Calculated properties

CoIrCl6 [C2/c, #15] / DD-r2SCANH with spin-orbit coupling / computed band-gap energy: 2.68 eV
Cs2Na3InO4 [Ibam] / HSE06 hybrid DFT / computed band-gap energy: 3.52 eV
ReOsIr2 [Pmma, #51], ISPIN = 1 / r2SCAN meta-GGA / computed band-gap energy: 0.00 eV
Hf5Hg3C4 [P-3m1, #164] / r2SCAN+rVV10 / computed band-gap energy: 0.00 eV
La3CuHfS7 [P6_3, #173] / HSE06 hybrid DFT / computed band-gap energy: 0.00 eV
Cu2SiSe3 [C2] / HSE06 hybrid DFT / computed band-gap energy: 1.30 eV
CuAu-type CuInTe2 / HSE06 hybrid DFT / computed band-gap energy: 0.87 eV; vs expt.: CuInTe2 (I-42d): band gap 0.95 eV
TlScO2 [Pmmn, #59] / HSE06 hybrid DFT / computed band-gap energy: 0.96 eV
cubic CsSnCl3 [Pm-3m, #221] / HSE06 hybrid DFT / computed band-gap energy: 1.14 eV; vs expt.: band gap 2.83 eV (cubic perovskite, powder, 300 K, UV-visible diffuse reflectance)
ZnSnF6 [R-3, #148] / HSE06 hybrid DFT / computed band-gap energy: 6.35 eV
DyIrSi [Pnma] / r2SCAN meta-GGA (remark: 4f levels left out) / computed band-gap energy: 0.00 eV
Li3OCl [Pm-3m] / DD-r2SCANH / computed band-gap energy: 8.32 eV